crystal, space group, system, theory, remark, result, observed
gray selenium, -, "Mo at a substitutional site (MoSe), 5.56% Mo", rVV10, "doubtful: the moment doesn't fit the electron count, so bands are partly filled on this k-mesh", total magnetization of the cell 1.557 μB; largest atomic spin magnetic moment 1.011 μB, -
intermetallic Mg8La, I4/mmm, -, optB88-vdW, doubtful: it includes the strain energy of another functional's geometry, heat of formation -0.05 eV/atom, -
RuAl2, I4/mmm, "Cd substituting for Ru, 1 in 16", HSE06, -, substitutional energy 4.31 eV, -
intermetallic Mo4WAl, C2/m, -, r²SCAN, -, B0 243 GPa, -
B-vanadium pentoxide, C2/c, -, WC, -, theoretical largest energy gap near the Fermi level 1.461 eV; theoretical HOMO-LUMO energy gap ΔEHL 1.461 eV, "V2O5 (Pmmn): band gap 2.06 eV (powder, diffuse reflectance)"
intermetallic CsIn3, F222, "Sn replacing In (SnIn) (6-fold site), 1 in 18", r²SCAN, -, a 10.16 Å; unit-cell parameter b 10.13 Å; lattice constant c 16.89 Å; average nearest-neighbor distance at the 6-coordinate dopant site 3.114 Å; volumetric strain based on volume per atom 1.216 %, -
C49 zirconium disilicide(100) surface, -, 5.5 Å film, SCAN+rVV10, -, average DOS within approximately ±0.2 eV of the Fermi level 0.750 states/eV per atom, -
intermetallic BaRhIn2(001) surface, Cmcm, 16.0 Å film, PBEsol, -, surface energy σ 0.92 J/m², -
In2SbTe, P4/mmm, -, r²SCAN, -, cell volume per atom 29.1 Å^3/atom, -
Pd2Te3, R-3m, "(11-20) surface, 8.1 Å film", HSE06, doubtful: it includes the strain energy of another functional's geometry, surface energy σ 0.53 J/m², -
BaCuSi (barium copper silicide), P4/nmm, "(100) surface, 10.4 Å film", rVV10, -, E_vac − EF 3.07 eV, -
ordered BaAu3Si0.5Ge0.5, P4mm, -, SOGGA, -, average DOS within approximately ±0.4 eV of the Fermi level 0.421 states/eV per atom; enthalpy of mixing ΔH_mix from the P4/nmm end members BaAu3Ge and BaAu3Si -0.744 meV per atom, -
CuZn2P2O8(001) surface, P-1, 18.4 Å film, PBEsol, -, CBM depth below vacuum 6.36 eV, -
ordered Sc0.25Ga0.5Al0.25N, P-4m2, "neutral Sc on the Al site (ScAl), 32-atom cell", HSE06, -, theoretical largest energy gap near the Fermi level 3.638 eV; theoretical HOMO-LUMO energy gap ΔEHL 3.638 eV, -
ordered Cs0.8K0.2Au(110) surface, P4/mmm, 8.8 Å film, WC, -, surface energy σ 0.27 J/m², -
BaWN3 (barium tungsten nitride), C2/m, "(010) surface, 5.8 Å film", PBEsol, -, surface energy σ 0.89 J/m², -
La2YO3 (lanthanum yttrium oxide), P-3m1, -, PBEsol, -, B0 143 GPa, -
Eu2PBr(10-10) surface, R-3m, 6.1 Å film, r²SCAN, doubtful, average DOS within approximately ±0.2 eV of the Fermi level 1.447 states/eV per atom, -
CaIrO3-type magnesium metagermanate, -, "Te replacing Ge (TeGe), 1 in 6", SOGGA11, -, substitutional energy 3.94 eV, -
Ag3AsS4, Pmn21, "(100) surface, 11.6 Å film", HISS, -, "theoretical direct gap Eg,dir 2.802 eV", -
CuMn4GaSe8 (copper manganese gallium selenide), I-4m2, "neutral Se-site vacancy (VSe) (next to 1 Ga and 3 Mn), 28-atom cell", LDA, -, average DOS within approximately ±0.4 eV of the Fermi level 0.439 states/eV per atom; spin polarization near EF 63.75 %; total magnetization of the cell 31.72 μB; largest atomic spin magnetic moment 4.231 μB, -
K2SrZn2Se4 (potassium strontium zinc selenide), C2/m, -, HSE06, -, density 3.891 g/cc; average nearest-neighbour interatomic distance 2.735 Å; a 16.36 Å; unit-cell parameter b 4.200 Å; lattice constant c 8.264 Å; lattice angle β of the conventional cell 113.0 degrees, -
Sc5InN6, Pmmm, "neutral Sc vacancy (site 2 of 3), 48-atom cell", r²SCAN+D3(BJ), "doubtful: the moment doesn't fit the electron count, so bands are partly filled on this k-mesh", theoretical largest energy gap near the Fermi level 0.885 eV; theoretical HOMO-LUMO energy gap ΔEHL 0.000 eV, -
intermetallic SrAg3Ga(100) surface, I4mm, 7.0 Å film, MS-B86bl, doubtful: it includes the strain energy of another functional's geometry, surface energy σ 0.72 J/m², -
intermetallic BaAg3In4, P4/mmm, -, r²SCAN+SOC, -, average DOS within approximately ±0.4 eV of the Fermi level 0.425 states/eV per atom, -
Ti2W4CN5, P3m1, "Cl replacing C (ClC), 1 in 4", HISS, doubtful: the cell isn't fully relaxed, average DOS within approximately ±0.4 eV of the Fermi level 0.183 states/eV per atom, -
ZrPdSi (zirconium palladium silicide), Pnma, "Cu replacing Pd (CuPd), 12.5% Cu", LDA, -, theoretical HOMO-LUMO energy gap ΔEHL 0.000 eV, -
SnGe2Si4, C2, "Al replacing Si (AlSi) (site 2 of 8), 1 in 16", r²SCAN+rVV10, -, theoretical HOMO-LUMO energy gap ΔEHL 0.000 eV, -
W3Mo4, I4/mmm, "neutral Mo vacancy (site 2 of 2), 35-atom cell", BLYP, -, average DOS within approximately ±0.4 eV of the Fermi level 0.610 states/eV per atom, -
intermetallic Mg2IrAl3, P63/mmc, -, r²SCAN+D3(BJ)-ATM, -, cell volume per atom 16.4 Å^3/atom, -
intermetallic Ta2Ru, Cmcm, "neutral Ta-site vacancy (VTa) (next to 4 Ru and 10 Ta), 36-atom cell, Ru-rich", BEEF-vdW, doubtful: it includes the strain energy of another functional's geometry, energy of formation 1.94 eV, -
ordered Cd0.75Zn0.25Te, Pm, "neutral Cd on the Zn site (CdZn), 32-atom cell", HSE06, -, theoretical largest energy gap near the Fermi level 1.640 eV; theoretical HOMO-LUMO energy gap ΔEHL 1.640 eV, -